* Eu2GaAl3 in R-3m: LDA max. atomic spin moment ms 6.677 μ_B
* GaAlNSb in Pmm2: PBE formation energy -0.1 eV atom⁻¹
* Al2AsSb in P3m1: PBEsol (remark: doubtful: the gap is so narrow that the bands may be inverted) average electron effective mass 0.10 m₀
* Li8HfO6 in R-3, at 3 GPa: PBEsol volume strain εV -2.730 %
* sodium nickel oxide in Cmcm, FM spin arrangement: r2SCAN magnetization M 0.2 μB/atom
* cubic barium ruthenate: HSE03 max. atomic spin moment ms 1.583 μ_B
* KLiH2O2 in Pm, -2% biaxial strain in the (100) plane: PBE+D3 theoretical minimum direct band gap 3.049 eV
* Al4Sb3P in P-43m: PBE (remark: without LO-TO splitting) highest Γ-point phonon frequency 351 cm^-1
* GeSiO4 in C2/m, external pressure of 1.5 GPa: vdW-DF-cx theoretical band gap Eg 2.9 eV
* Fe2RuNi in P4/mmm: PBE (remark: not the ground state; doubtful) formation energy 0.1 eV atom⁻¹
* ZrSiC2 in P3m1, P3m1 order with 12% unlike pairs: MACE-MPA-0 (machine-learned potential) E − E(P63mc ordering) -209.3 meV atom⁻¹
* cubic perovskite calcium zirconate, external pressure of 3 GPa: rigid-ion Morse (force field) lowest ω_opt(Γ) (< 0 if imaginary) -87.64 cm^-1
* Al2TeSe in R3m: HSE06@PBE theoretical minimum direct band gap 1.996 eV
* AgNiAsCl in R3m, at the lattice parameters of AgNiPCl: LDA theoretical band gap Eg 0.0 eV
* VAl in P4/mmm, at the lattice parameters of TiAl: PBE magnetization M 0.0 μB/atom
* HfZr2TiS8 in P-4m2: MACE-MPA-0 (machine-learned potential) volume per atom 20 Å^3/atom
* elpasolite Cs2LiYCl6 in Fm-3m: PET-OMat-S+D3(BJ) (machine-learned potential) volume per atom 28 Å^3/atom [observed: volume 28.82 Å³/atom (diffraction)]
* CTiO4 in F-43m: PBEsol isotropic shear modulus μ (Hill approximation) 34.60 GPa, Young's modulus E in the Hill approximation 95.85 GPa, elastic stiffness c11 169.1 GPa, elastic stiffness c12 124.2 GPa, elastic stiffness c44 46.30 GPa
* zirconium titanate in P-4m2, external pressure of 12 GPa: rigid-ion Morse (force field) (remark: without LO-TO splitting) highest Γ-point phonon frequency 931 cm^-1 [observed: ZrTiO4 (zirconium titanate, Zr/Ti disordered, Pbcn) at ambient pressure: highest zone-centre phonon 790 cm⁻¹ (powder, Raman spectroscopy)]
* ScVAs2Br2 in Pm, [010] axis strained uniaxially by +0.5%: PBE+D3(BJ) volume per atom 23 Å^3/atom
* TaWCo6 in P4/mmm: PBEsol bulk elastic modulus 291 GPa
* TiSiC2 in P3m1, [0001] axis strained uniaxially by +1%: PBEsol avg. transverse strain εT -0.283 %
* 2H-tungsten diselenide, +3% biaxial (0001) strain at constant perpendicular cell length: HSE06 theoretical band gap Eg 1.3 eV [observed: unstrained WSe2 (layer-type, P63/mmc): band gap 1.2 eV]
* SrNi5 in P6/mmm: PBEsol volume per atom 14 Å^3/atom
* CdHgTe2 in Cm, Cm site ordering, fraction of unlike pairs = 39%: MACE-MPA-0 (machine-learned potential) formation energy -0.3 eV atom⁻¹
* ZrCoGe in Pnma: PBE magnetization M 0.0 μB/atom
* TiMo6 in Fmmm, (010) in-plane biaxial strain of -1.6%: SevenNet-l3i5 (machine-learned potential) strain-induced change in total energy 5.687 meV atom⁻¹, mean in-plane stress σ∥ (positive = tensile) -3.715 GPa
* C16 Zr2Ni in I4/mcm, -0.8% biaxial strain in the (001) plane: TPSS near-Fermi-level density of states (DOS, window half-width ≈ 0.2 eV) 1.048 states/eV per atom
* Mg5ZnTe6 in P31m: PET-OMAD-S (machine-learned potential) elastic stiffness c44 10.90 GPa, VRH Poisson's ratio 0.347, polycrystalline longitudinal elastic wave velocity vl 3.606 km s⁻¹, S-wave velocity of the polycrystalline material 1.745 km s⁻¹, elastic Debye temperature θD 183.1 K
* tin monoxide in Pmn2_1: HSE03 theoretical minimum direct band gap 2.602 eV [observed: SnO (P4/nmm): smallest direct gap 2.27 eV]
* Zr2GeSiO8 in I-4: rigid-ion Morse (force field) volume per atom 10 Å^3/atom
* NiAs-type titanium arsenide, (0001) in-plane biaxial strain of +0.8%: r2SCAN lowest ω_opt(Γ) (< 0 if imaginary) 189.8 cm^-1